Simulation summary

r2SCAN+rVV10 with HSE06 band edges predicts that the monolayer BiOI/TaC(100) interface (remark: this method failed a lab check: a barrier's change between two contacts, against spectra) has a Schottky barrier height for electrons of -0.688 eV.
r²SCAN predicts that the scandium gallium telluride Sc5Ga2Te [No. 140] has a spin-wave stiffness constant D of 984 meV Å² and an exchange stiffness constant of 7.0 pJ/m.
r2SCAN+rVV10 predicts that the potassium gold arsenide K5AuAs2 [No. 194] has a Vzz(Au) of -56.3 ×10²¹ V/m², an asymmetry parameter of the electric field gradient at Au of 0.00, an absolute value of eQV_zz/h at the gold nucleus of 744 MHz and a position of the highest-frequency peak in the gold NQR spectrum of 372 MHz.
r²SCAN gives Au-197 Moessbauer spectrometry of La-Au-Zn compound LaAu2Zn3 [No. 191] a quadrupole splitting ΔEQ of Au of -1.81 mm/s, a Vzz(Au) of -17.0 ×10²¹ V/m² and an asymmetry parameter of the electric field gradient at Au of 0.00.
HSE06+SOC gives n-type conduction in Bi2Te3-type indium(III) telluride a (S²σ/τ)_max at T = 600 K of 1.3 ×10¹⁰ W/(m K² s).
r2SCAN with HSE06 band edges gives a native B interstitial in CaB4S7 [No. 31] (in the growth that favours it most) (remark: further charges may be stable) a formation energy ΔEf with the Fermi level at the center of the bandgap of 3.17 eV.
r²SCAN gives Au-197 Moessbauer spectrometry of strontium gold silicide SrAu6Si [No. 166] a quadrupole splitting ΔEQ of Au of -1.69 mm/s, a Vzz(Au) of -15.8 ×10²¹ V/m² and an asymmetry parameter of the electric field gradient at Au of 0.23.
r²SCAN gives Lu2NS [No. 194] a T_lum (film thickness 10 nm) of 52 %.
r²SCAN predicts that copper(I) tetracyanoborate [No. 215] has an electron polaron effective mass of 4.7 mₑ and a hole effective mass including the polaron correction of 7.7 mₑ.
r²SCAN predicts that the lithium mercury iridium oxide Li2Hg2IrO6 [No. 12] has a Vzz(Hg) of -66.1 ×10²¹ V/m² and an asymmetry parameter of the electric field gradient at Hg of 0.09.
r2SCAN+SOC gives CaFe4Al8 [I4/mmm] a MAE density of 0.074 MJ/m³, a magnetic anisotropy energy (MAE) of 0.022 meV per magnetic atom, a magnetocrystalline anisotropy field μ₀H_A of 0.39 T, a dimensionless magnetic hardness (κ) of 0.64 and a theoretical maximum energy product of 45 kJ/m³.
r2SCAN+U gives Na3NiF6 [P21/c] a Vzz(Ni) of -15.1 ×10²¹ V/m², an asymmetry parameter of the electric field gradient at Ni of 0.05, an absolute value of eQV_zz/h at the nickel nucleus of 59.2 MHz and a position of the highest-frequency peak in the nickel NQR spectrum of 29.6 MHz.
r2SCAN with HSE06 band edges predicts that Ca incorporated on the Y sublattice in B-type yttrium oxide (site 4i at 0.19 0 0.14, in the growth that favours it most) has a formation energy ΔEf with the Fermi level at the center of the bandgap of -0.40 eV.
r2SCAN+rVV10 gives the sodium plutonium bromide NaPu5Br12 [No. 12] a Vzz(Na) of 0.19 ×10²¹ V/m², an asymmetry parameter of the electric field gradient at Na of 0.05, an absolute value of eQV_zz/h at the sodium nucleus of 0.479 MHz and a position of the highest-frequency peak in the sodium NQR spectrum of 0.240 MHz.
r2SCAN+rVV10 with HSE06 band edges gives the tetragonal CaO2(001)/ferroelectric orthorhombic ZrO2(100) interface (remark: this method missed its lab check) a conduction band discontinuity ΔEc (positive if higher in CaO2) of 0.29 eV.
r²SCAN predicts that the 189Os Mössbauer spectrum of LiCm2OsO6 [P21/c] has an osmium nuclear quadrupole coupling e²Qq of 2.36 mm/s, a Vzz(Os) of 3.32 ×10²¹ V/m² and an asymmetry parameter of the electric field gradient at Os of 0.47.
r2SCAN+SOC predicts that holes in yttrium molybdenum oxide Y2Mo4O15 [No. 14] (remark: The holes are so heavy that they may hop rather than move in bands, which the calculation assumes) has a (S²σ/τ)_max at T = 600 K of 5.7 ×10¹⁰ W/(m K² s) and a (S²σ/τ)_max at T = 900 K of 5.8 ×10¹⁰ W/(m K² s).
r2SCAN+DMFT at 600 K with a fixed double counting, paramagnetic gives FeGa3 [P42/mnm] (on the r2SCAN structure) a calculated bandgap of 0.60 eV.
r2SCAN+rVV10 with HSE06 band edges predicts that a S vacancy defect in 1T-platinum disulfide [No. 164] (in the growth that favours it most) has an E_f(q = -2, EF = E_VBM) of 3.95 eV.
r2SCAN+rVV10 with HSE06 band edges gives S incorporated on the O sublattice in tellurite (tellurium dioxide) (site 8c at 0.21 0.08 0.67, in the growth that favours it most) (remark: further charges may be stable) an E_f(q = +3, EF = E_VBM) of -0.28 eV.
r2SCAN with HSE06 band edges predicts that a native Zn interstitial in zinc silicate-II (in the growth that favours it most) (remark: further charges may be stable) has an E_f(q = +1, EF = E_VBM) of 0.30 eV.
r²SCAN predicts that the Ni-Au-Sn compound NiAuSn2 [No. 59] has a Vzz(Au) of 25.1 ×10²¹ V/m² and an asymmetry parameter of the electric field gradient at Au of 0.08.
vdW-DF3-opt2 gives Cu2Sb [P4/nmm] an enthalpy of formation of 0.03 eV per atom. In the lab, it shows a formation enthalpy of -12 kJ/mol (thermochemical compilation).
r²SCAN predicts that the lanthanum iridium gallium silicide La3IrGa3Si2 [No. 189] has a Vzz(Ir) of 3.79 ×10²¹ V/m² and an asymmetry parameter of the electric field gradient at Ir of 0.00.